Relaxed structures from a DFT study of Se on S's site in CdS (F-43m)

They can include metastable forms and reference structures, such as a clean host or a free molecule. Learned potentials proposed many of the starting structures, and made any amorphous part.

A periodic cell (Cd27S26Se), relaxed in r2SCAN:
54
Lattice="-8.8163 0 8.8163 0 8.8163 8.8163 -8.8163 8.8163 0" pbc="T T T"
Cd -5.876 5.878 0
Cd -2.939 0.006 2.939
Cd -5.877 2.943 2.936
Cd -8.815 5.878 2.938
Cd -0.039 2.991 2.986
Cd -5.831 8.775 2.983
S -4.405 4.404 4.406
S -7.352 7.333 4.42
S -10.293 10.278 4.42
Cd -5.876 0.004 5.871
Cd -8.815 2.944 5.872
Cd -2.935 2.947 5.877
Cd -11.753 5.883 5.878
Cd -5.872 5.884 5.875
Cd -8.816 8.822 5.882
Cd -5.876 11.758 5.882
S -7.353 4.421 7.333
S -10.285 7.344 7.346
S -4.405 7.345 7.349
S -13.207 10.276 7.332
S -7.345 10.283 7.349
S -10.279 13.222 7.347
Cd -11.758 2.945 8.817
Cd -5.826 2.994 8.762
Cd -8.816 5.889 8.815
Cd -2.936 5.881 8.814
Cd -11.748 8.823 8.817
Cd -5.877 8.821 8.814
Cd -0.042 8.778 8.768
Cd -8.815 11.758 8.816
S -10.292 4.418 10.279
S -13.209 7.333 10.279
S -7.345 7.346 10.284
Se -16.156 10.286 10.282
S -10.28 10.283 10.287
S -4.406 10.281 10.285
S -13.209 13.236 10.293
S -7.346 13.219 10.286
S -10.293 16.15 10.291
Cd -11.75 5.883 11.755
Cd -5.878 5.888 11.754
Cd -8.815 8.821 11.752
Cd -11.751 11.759 11.752
S -10.281 7.345 13.224
S -13.209 10.289 13.237
S -7.346 10.282 13.221
S -16.15 13.235 13.24
S -10.285 13.222 13.225
S -13.22 16.159 13.225
Cd -8.815 5.883 14.692
Cd -11.752 8.818 14.692
S -10.293 10.29 16.151
S -13.221 13.223 16.162
S -16.154 16.149 16.153

A periodic cell (Cd27S26Se, charge +2), relaxed in r2SCAN with forces of up to 0.10 eV/Å left:
54
Lattice="-8.8163 0 8.8163 0 8.8163 8.8163 -8.8163 8.8163 0" pbc="T T T"
Cd -3.179 6.122 3.185
Cd -5.743 8.687 3.162
Cd -8.854 11.798 3.703
S -4.384 4.339 4.369
S -7.444 7.38 4.362
S -10.403 10.16 4.614
Cd -5.862 5.928 5.752
Cd -5.88 0.014 5.878
Cd -11.741 5.872 5.894
Cd -8.832 8.744 6.035
Cd -11.83 11.755 6.008
Cd -5.803 11.773 6.043
Cd -8.809 14.769 6.011
S -7.327 4.44 7.123
S -4.416 7.345 7.272
S -13.286 10.253 7.438
S -7.332 10.263 7.383
S -10.296 13.229 7.363
S -10.296 7.242 7.473
Cd -5.84 3.147 8.669
Cd -8.651 5.823 8.749
Cd -0.21 8.777 8.661
Cd -2.886 11.594 8.746
Cd -2.969 5.907 8.793
Cd -11.715 8.847 8.833
Cd -5.85 8.788 8.824
Cd -8.824 11.755 8.812
Cd -5.907 14.655 8.833
Se -16.781 10.891 10.042
S -9.58 3.694 10.087
S -7.331 7.306 10.286
S -13.268 7.381 10.275
S -10.28 10.289 10.296
S -4.373 10.263 10.28
S -7.36 13.208 10.287
S -13.244 13.257 10.275
S -10.324 16.178 10.271
Cd -8.784 8.831 11.701
Cd -5.891 11.725 11.693
Cd -11.743 11.804 11.694
Cd -8.862 14.682 11.686
Cd -14.66 14.733 11.774
Cd -11.785 17.61 11.771
S -10.22 7.317 13.197
S -7.308 10.246 13.177
S -13.262 10.38 13.19
S -10.316 13.253 13.183
S -13.213 16.156 13.281
S -16.035 13.34 13.433
Cd -8.81 11.756 14.536
Cd -11.807 8.802 14.578
S -10.32 10.268 15.937
S -13.122 13.236 16.289
S -16.13 16.224 16.253

A periodic cell (Cd64S63Se), relaxed in r2SCAN:
128
Lattice="-11.755 0 11.755 0 11.755 11.755 -11.755 11.755 0" pbc="T T T"
Cd -2.942 2.942 0.001
Cd -5.878 5.879 -0.001
Cd -8.816 8.816 0
Cd -2.941 0.003 2.939
Cd -5.878 2.941 2.939
Cd -8.816 5.879 2.939
Cd -2.949 5.891 2.943
Cd -11.756 8.816 2.939
Cd -5.866 8.807 2.943
Cd -0.049 2.992 2.989
Cd -8.766 11.706 2.989
S -4.409 4.408 4.409
S -7.346 7.344 4.41
S -10.288 10.266 4.428
S -13.243 13.223 4.428
Cd -5.878 0.001 5.876
Cd -8.816 2.941 5.877
Cd -2.949 2.946 5.888
Cd -11.757 5.879 5.877
Cd -5.877 5.881 5.878
Cd -0.005 5.891 5.889
Cd -14.695 8.818 5.878
Cd -8.812 8.808 5.888
Cd -2.939 8.818 5.878
Cd -11.756 11.757 5.881
Cd -5.867 11.753 5.888
Cd -8.816 14.696 5.881
S -7.345 4.408 7.345
S -10.292 7.346 7.346
S -4.408 7.346 7.347
S -13.226 10.283 7.348
S -7.345 10.283 7.349
S -16.162 13.217 7.346
S -10.285 13.222 7.348
S -13.225 16.163 7.35
Cd -8.815 0.002 8.812
Cd -11.755 2.942 8.813
Cd -5.865 2.946 8.804
Cd -14.695 5.88 8.816
Cd -8.811 5.892 8.804
Cd -2.939 5.881 8.816
Cd -17.633 8.818 8.816
Cd -11.757 8.819 8.817
Cd -5.877 8.818 8.816
Cd -0.004 8.808 8.806
Cd -14.694 11.756 8.817
Cd -8.816 11.756 8.817
Cd -2.949 11.753 8.805
Cd -11.755 14.696 8.817
Cd -5.878 14.697 8.818
Cd -8.815 17.633 8.817
S -10.286 4.428 10.265
S -13.226 7.347 10.285
S -7.345 7.348 10.285
S -16.162 10.284 10.285
S -10.286 10.284 10.286
S -4.409 10.283 10.285
S -19.081 13.223 10.265
S -13.224 13.223 10.286
S -7.347 13.222 10.286
S -16.161 16.163 10.285
S -10.285 16.161 10.286
S -13.225 19.099 10.285
Cd -8.764 2.994 11.701
Cd -0.05 11.708 11.704
Cd -11.756 5.883 11.754
Cd -5.866 5.892 11.75
Cd -14.694 8.82 11.754
Cd -8.816 8.819 11.755
Cd -2.949 8.808 11.751
Cd -17.631 11.758 11.755
Cd -11.755 11.757 11.755
Cd -5.878 11.757 11.755
Cd -14.694 14.696 11.754
Cd -8.816 14.696 11.755
Cd -11.756 17.634 11.755
S -13.243 4.427 13.224
S -16.163 7.345 13.219
S -10.286 7.346 13.225
S -19.081 10.264 13.223
S -13.225 10.284 13.225
S -7.347 10.284 13.225
Se -22.038 13.227 13.224
S -16.163 13.223 13.225
S -10.285 13.223 13.225
S -4.408 13.223 13.225
S -19.082 16.183 13.225
S -13.225 16.161 13.225
S -7.346 16.161 13.225
S -16.162 19.101 13.231
S -10.286 19.099 13.225
S -13.243 22.02 13.227
Cd -8.816 5.883 14.694
Cd -11.756 8.819 14.694
Cd -5.878 8.819 14.695
Cd -14.694 11.757 14.694
Cd -8.816 11.757 14.694
Cd -17.632 14.696 14.693
Cd -11.755 14.696 14.694
Cd -14.694 17.633 14.695
S -13.224 7.347 16.165
S -16.161 10.283 16.165
S -10.285 10.284 16.163
S -19.082 13.224 16.183
S -13.224 13.223 16.163
S -7.346 13.223 16.163
S -22.038 16.182 16.184
S -16.163 16.162 16.164
S -10.285 16.161 16.163
S -19.1 19.102 16.164
S -13.226 19.099 16.165
S -16.163 22.038 16.164
Cd -8.815 8.819 17.631
Cd -11.756 11.757 17.631
Cd -14.694 14.697 17.631
Cd -17.633 17.635 17.633
S -13.225 10.283 19.101
S -16.163 13.229 19.102
S -10.285 13.223 19.101
S -19.1 16.162 19.104
S -13.226 16.163 19.101
S -22.033 19.101 19.103
S -16.163 19.1 19.102
S -19.1 22.038 19.101
S -13.244 13.226 22.021
S -16.164 16.162 22.04
S -19.101 19.099 22.04
S -22.037 22.02 22.021

A periodic cell (Cd27S26Se, charge +2), relaxed in HSE06:
54
Lattice="-8.8163 0 8.8163 0 8.8163 8.8163 -8.8163 8.8163 0" pbc="T T T"
Cd -3.189 6.133 3.206
Cd -5.731 8.674 3.188
Cd -8.846 11.791 3.703
S -4.395 4.346 4.375
S -7.438 7.373 4.372
S -10.393 10.167 4.62
Cd -5.866 5.926 5.762
Cd -5.88 0.013 5.879
Cd -11.738 5.872 5.896
Cd -8.827 8.741 6.038
Cd -11.831 11.761 6.005
Cd -5.801 11.768 6.044
Cd -8.817 14.77 6.008
S -7.328 4.436 7.132
S -4.418 7.348 7.264
S -13.285 10.266 7.434
S -7.334 10.264 7.383
S -10.298 13.231 7.366
S -10.285 7.243 7.475
Cd -5.838 3.153 8.667
Cd -8.641 5.824 8.748
Cd -0.214 8.776 8.66
Cd -2.886 11.584 8.744
Cd -2.974 5.912 8.784
Cd -11.717 8.848 8.831
Cd -5.849 8.787 8.812
Cd -8.823 11.756 8.811
Cd -5.909 14.658 8.832
Se -7.978 2.089 10.015
S -9.577 3.692 10.08
S -7.32 7.304 10.277
S -13.268 7.382 10.286
S -10.278 10.29 10.295
S -4.37 10.251 10.273
S -7.361 13.209 10.287
S -13.244 13.264 10.266
S -10.331 16.178 10.261
Cd -8.78 8.825 11.695
Cd -5.886 11.721 11.689
Cd -11.749 11.806 11.691
Cd -8.863 14.69 11.684
Cd -14.665 14.725 11.774
Cd -11.777 17.612 11.773
S -10.224 7.329 13.2
S -7.312 10.248 13.177
S -13.256 10.375 13.197
S -10.315 13.252 13.178
S -13.213 16.152 13.275
S -16.042 13.332 13.441
Cd -8.812 11.756 14.539
Cd -11.804 8.805 14.585
S -10.316 10.265 15.946
S -16.144 16.222 16.248
S -13.123 13.226 16.29

A periodic cell (Cd27S26Se), relaxed in HSE06:
54
Lattice="-8.8163 0 8.8163 0 8.8163 8.8163 -8.8163 8.8163 0" pbc="T T T"
Cd -5.876 5.878 0
Cd -2.939 0.006 2.939
Cd -5.877 2.943 2.936
Cd -8.815 5.878 2.938
Cd -0.039 2.991 2.986
Cd -5.831 8.775 2.983
S -4.405 4.404 4.406
S -7.352 7.333 4.42
S -10.293 10.278 4.42
Cd -5.876 0.004 5.871
Cd -8.815 2.944 5.872
Cd -2.935 2.947 5.877
Cd -11.753 5.883 5.878
Cd -5.872 5.884 5.875
Cd -8.816 8.822 5.882
Cd -5.876 11.758 5.882
S -7.353 4.421 7.333
S -10.285 7.344 7.346
S -4.405 7.345 7.349
S -13.207 10.276 7.332
S -7.345 10.283 7.349
S -10.279 13.222 7.347
Cd -11.758 2.945 8.817
Cd -5.826 2.994 8.762
Cd -8.816 5.889 8.815
Cd -2.936 5.881 8.814
Cd -11.748 8.823 8.817
Cd -5.877 8.821 8.814
Cd -0.042 8.778 8.768
Cd -8.815 11.758 8.816
S -10.292 4.418 10.279
S -13.209 7.333 10.279
S -7.345 7.346 10.284
Se -16.156 10.286 10.282
S -10.28 10.283 10.287
S -4.406 10.281 10.285
S -13.209 13.236 10.293
S -7.346 13.219 10.286
S -10.293 16.15 10.291
Cd -11.75 5.883 11.755
Cd -5.878 5.888 11.754
Cd -8.815 8.821 11.752
Cd -11.751 11.759 11.752
S -10.281 7.345 13.224
S -13.209 10.289 13.237
S -7.346 10.282 13.221
S -16.15 13.235 13.24
S -10.285 13.222 13.225
S -13.22 16.159 13.225
Cd -8.815 5.883 14.692
Cd -11.752 8.818 14.692
S -10.293 10.29 16.151
S -13.221 13.223 16.162
S -16.154 16.149 16.153

A periodic cell (Cd27S26Se, charge +2), relaxed in DD-RSH-CAM with forces of up to 0.11 eV/Å left:
54
Lattice="-8.8163 0 8.8163 0 8.8163 8.8163 -8.8163 8.8163 0" pbc="T T T"
Cd -3.175 6.118 3.188
Cd -5.75 8.692 3.17
Cd -8.844 11.789 3.705
S -4.393 4.346 4.373
S -7.437 7.376 4.37
S -10.395 10.165 4.624
Cd -5.869 5.923 5.762
Cd -5.88 0.012 5.879
Cd -11.739 5.871 5.896
Cd -8.829 8.736 6.038
Cd -11.834 11.758 6.006
Cd -5.797 11.769 6.045
Cd -8.814 14.773 6.009
S -7.33 4.434 7.134
S -4.418 7.348 7.262
S -13.287 10.265 7.437
S -7.334 10.265 7.38
S -10.297 13.23 7.363
S -10.287 7.241 7.479
Cd -5.841 3.152 8.67
Cd -8.641 5.822 8.749
Cd -0.213 8.777 8.663
Cd -2.884 11.583 8.746
Cd -2.974 5.911 8.783
Cd -11.718 8.846 8.833
Cd -5.85 8.787 8.811
Cd -8.823 11.755 8.811
Cd -5.907 14.659 8.833
Se -7.984 2.095 10.018
S -9.571 3.686 10.082
S -7.319 7.304 10.277
S -13.27 7.384 10.288
S -10.279 10.29 10.295
S -4.37 10.252 10.273
S -7.361 13.209 10.287
S -13.244 13.265 10.266
S -10.332 16.179 10.261
Cd -8.78 8.824 11.695
Cd -5.885 11.721 11.69
Cd -11.751 11.805 11.691
Cd -8.863 14.691 11.685
Cd -14.665 14.724 11.776
Cd -11.777 17.611 11.774
S -10.225 7.328 13.199
S -7.312 10.247 13.176
S -13.259 10.374 13.195
S -10.316 13.254 13.178
S -13.213 16.152 13.275
S -16.039 13.334 13.445
Cd -8.812 11.756 14.538
Cd -11.802 8.807 14.584
S -10.314 10.268 15.948
S -13.12 13.228 16.293
S -16.142 16.226 16.251

A periodic cell (Cd27S26Se), relaxed in DD-RSH-CAM:
54
Lattice="-8.8163 0 8.8163 0 8.8163 8.8163 -8.8163 8.8163 0" pbc="T T T"
Cd -5.876 5.878 0
Cd -2.939 0.006 2.939
Cd -5.877 2.943 2.936
Cd -8.815 5.878 2.938
Cd -0.039 2.991 2.986
Cd -5.831 8.775 2.983
S -4.405 4.404 4.406
S -7.352 7.333 4.42
S -10.293 10.278 4.42
Cd -5.876 0.004 5.871
Cd -8.815 2.944 5.872
Cd -2.935 2.947 5.877
Cd -11.753 5.883 5.878
Cd -5.872 5.884 5.875
Cd -8.816 8.822 5.882
Cd -5.876 11.758 5.882
S -7.353 4.421 7.333
S -10.285 7.344 7.346
S -4.405 7.345 7.349
S -13.207 10.276 7.332
S -7.345 10.283 7.349
S -10.279 13.222 7.347
Cd -11.758 2.945 8.817
Cd -5.826 2.994 8.762
Cd -8.816 5.889 8.815
Cd -2.936 5.881 8.814
Cd -11.748 8.823 8.817
Cd -5.877 8.821 8.814
Cd -0.042 8.778 8.768
Cd -8.815 11.758 8.816
S -10.292 4.418 10.279
S -13.209 7.333 10.279
S -7.345 7.346 10.284
Se -16.156 10.286 10.282
S -10.28 10.283 10.287
S -4.406 10.281 10.285
S -13.209 13.236 10.293
S -7.346 13.219 10.286
S -10.293 16.15 10.291
Cd -11.75 5.883 11.755
Cd -5.878 5.888 11.754
Cd -8.815 8.821 11.752
Cd -11.751 11.759 11.752
S -10.281 7.345 13.224
S -13.209 10.289 13.237
S -7.346 10.282 13.221
S -16.15 13.235 13.24
S -10.285 13.222 13.225
S -13.22 16.159 13.225
Cd -8.815 5.883 14.692
Cd -11.752 8.818 14.692
S -10.293 10.29 16.151
S -13.221 13.223 16.162
S -16.154 16.149 16.153
